Simulation summary

When the In4PbBi3 (103) surface [I4/mcm, tetragonal] is calculated with r2SCAN+rVV10, the E_vac − EF is 4.14 eV.
When Ti4Co7Ge6 [Im-3m, cubic] is calculated with r²SCAN, the density ρ is 7.83 g/cm^3, the formation energy ΔEcp relative to the most competing phases is 30 meV per atom, the cohesive energy of the solid is 4.84 eV atom⁻¹ and the total density of states (TDOS) at EF is 0.49 per eV per atom.
When VW4O12 [Fmm2, orthorhombic] is calculated with r2SCAN+U, the density ρ is 7.79 g/cm^3, the formation energy ΔEcp relative to the most competing phases is 97 meV per atom and the total density of states (TDOS) at EF is 0.08 per eV per atom.
When NaTbO2 [I41/amd, tetragonal] is calculated with Boltzmann equation in r2SCAN, the relative coherence contribution to the lattice thermal conductivity at 300 K (BTE, r2SCAN) is 4.99 %, the max/min LTC anisotropy at 300 K (DFT-r2SCAN + BTE) is 1.24, the minimum over directions of the r2SCAN lattice thermal conductivity (LTC) at 300 K is 6.02 W/mK, the mean relative phonon linewidth at 300 K (BTE, r2SCAN) is 2.87 % and the directionally averaged lattice thermal conductivity κL at 300 K from the r2SCAN phonon BTE is 7.00 W/mK.
When AgMg2AlS4 [I-42m, tetragonal] is calculated with HSE06, the net magnetization is 0.00 μB/atom.
When Ba3LaO4 [C2/m, monoclinic] is calculated with r²SCAN, the r2SCAN resistivity of a square wire of width 8 nm at 300 K, including any spin-orbit correction is 58.9 uOhm cm, the Drude scattering time τ at 300 K is 11.9 fs, the phonon contribution to the resistivity at 77 K from Ziman's formula with the r2SCAN functional and any spin-orbit coupling (SOC) correction is 4.10 uOhm cm, the unscreened plasma frequency ωp from the r²SCAN functional is 3.52 eV, the d ln ρe-ph/dT at T = 300 K (r2SCAN, SOC-corrected where applicable) is 0.385 % per K and the ratio of worst-direction to best-direction resistivity in r2SCAN, after any SOC correction is 1.19.
When AgGaTe2 [I-42d, tetragonal] is calculated with HSE06, the mean atomic volume is 30.9 A^3/atom. Measurements on it find a volume of 29.51 Å³/atom (diffraction).
When AgSbTe2 [R-3m, rhombohedral] is calculated with r2SCAN, from the Fermi surface, the mean intraband plasma frequency is 2.39 eV.
When ZnIn2SnP4 [I-42m] is calculated with an optimally tuned hybrid (PBE-based), the tuned percentage of short-range HF exchange is 21.8 % and the spread of the Wannier function used for tuning is 3.44 Å².
We ran Eliashberg theory (on r2SCAN's linear response, with PBEsol's spin-orbit correction) on eta-AuSn4 [Ccce, orthorhombic] and found that its Sommerfeld constant from r2SCAN with any spin-orbit coupling correction included is 9.05 mJ/(mol K²), its anisotropic Eliashberg Tc (r2SCAN, with any spin-orbit correction) is 3.0 K, its λ is 0.80, its Tc (isotropic Migdal–Eliashberg) is 2.9 K, its superconducting gap variation across the Fermi surface (r2SCAN, SOC-corrected where applicable) is 24 % and its clean-limit London penetration depth (r2SCAN, with any spin-orbit correction) is 52 nm. In experiments on AuSn4 (orthorhombic, Aea2), the superconducting temperature is 2.38 K.
We ran r²SCAN on MgPt2 [Fd-3m, cubic] and found that its mean atomic volume is 17.2 A^3/atom.
When Ca3AlN3 [P21/c, monoclinic] is calculated with r²SCAN, the density ρ is 3.09 g/cm^3, the formation energy ΔEcp relative to the most competing phases is -8 meV per atom and the cohesive energy of the solid is 4.67 eV atom⁻¹. In the lab, it shows a density of 2.993 g/cm³ (monoclinic, single crystal, calculated from X-ray cell).